DFT results

ZrNiSi (P-62m, no. 189) was studied in PBE, where its formation energy equals -0.9 eV/atom. Within r²SCAN+rVV10, K2Na2PdH4 (Cmcm, no. 63) is found to have a formation energy of -0.3 eV/atom. Within r²SCAN+rVV10, Cs2SnI2Br4 (Imm2, no. 44) is found to have a formation energy of -1.3 eV/atom. Within r²SCAN+U, Ca4FeO5 (R-3m, no. 166) is found to have a formation energy of -2.9 eV/atom. elpasolite Cs2NaYF6 (Fm-3m) was studied in r²SCAN0, where its formation energy equals -3.7 eV/atom. Within r²SCAN+U, Tl2MoSiF6 (Fm-3m, no. 225) is found to have a formation energy of -2.2 eV/atom. Within HSEsol, Cs2GeBr6 (Fm-3m, no. 225) is found to have a formation energy of -1.3 eV/atom. Within r²SCAN+rVV10, FeC7I2 (P2, no. 3) is found to have a formation energy of -0.1 eV/atom. CsMnF4 (R-3, no. 148) was studied in r²SCAN+U+rVV10, where its formation energy equals -2.9 eV/atom. LaMnSi (P4/nmm) was studied in PBE, where its formation energy equals -0.5 eV/atom. Within PBE, ZnPtF6 (R-3, no. 148) is found to have a formation energy of -1.7 eV/atom. Within r²SCAN+D4, Ag2Se (P4/nmm, no. 129) is found to have a formation energy of -0.1 eV/atom. In the lab, Ag2Se (α, P212121) shows a formation enthalpy of -38.7 kJ/mol (298 K, from 1045-1166 K vapour pressures, torsion Knudsen). Li2MgF4 (R3m, no. 160) was studied in r2SCAN, where its formation energy equals -3.4 eV/atom. CsSc(SeO3)2 (P6_3mc, no. 186) was studied in PBE, where its formation energy equals -1.7 eV/atom. β-GaO(OH) (Pmn21) was studied in r²SCAN+rVV10, where its formation energy equals -1.8 eV/atom. In experiments on GaO(OH) (Pnma), the formation enthalpy is -705.1 kJ/mol, or -1.827 eV/atom (powder, from solubility measurements and heat-capacity entropy). Within PBE, U3N2Se2 (R-3m, no. 166) is found to have a formation energy of -1.3 eV/atom. Within r2SCAN, BaAcScHfO6 (P2_1, no. 4) is found to have a formation energy of -3.7 eV/atom. Within r²SCAN+rVV10, hexagonal La2O3 is found to have a formation energy of -3.8 eV/atom. Experiment gives La2O3 (P-3m1) a formation enthalpy of -430.5 kcal/mol (298 K). MgZr5Cu2 (P4/mmm, no. 123) was studied in r2SCAN, where its formation energy equals 0.0 eV/atom. MgMn2P2 (P2_1/m, no. 11) was studied in r²SCAN+rVV10, where its formation energy equals -0.6 eV/atom. Within PBE, CaCuAs (P6_3/mmc, no. 194) is found to have a formation energy of -0.8 eV/atom. KAlAs2S5 (C2) was studied in r²SCAN+rVV10, where its formation energy equals -0.7 eV/atom. CsCoF4 (P4/mbm, no. 127) was studied in r²SCAN+U, where its formation energy equals -2.5 eV/atom. wurtzite LiF was studied in r2SCAN, where its formation energy equals -3.1 eV/atom. Experiment gives LiF (rock salt, Fm-3m) a formation enthalpy of -616 kJ/mol. PbSe (P4/nmm, no. 129) was studied in PBE, where its formation energy equals -0.4 eV/atom. In experiments on PbSe (Fm-3m), the formation enthalpy is -102.9 kJ/mol (298 K). PbMnO3 (R-3, no. 148) was studied in r²SCAN+U+rVV10, where its formation energy equals -1.7 eV/atom. LiMnCrF6 (R3, no. 146) was studied in r2SCAN, where its formation energy equals -3.0 eV/atom. KNaTl2Te4 (I422) was studied in r2SCAN, where its formation energy equals -0.6 eV/atom. Within r2SCAN, Th3Ni2CuIn3 (P-62m) is found to have a formation energy of -0.5 eV/atom. Within PBE, LiCaCu2As2 (P6_3/mmc, no. 194) is found to have a formation energy of -0.6 eV/atom. AlHfO2N (C2/m, no. 12) was studied in r2SCAN, where its formation energy equals -2.9 eV/atom. double perovskite Ca3TeO6 was studied in r2SCAN, where its formation energy equals -2.6 eV/atom.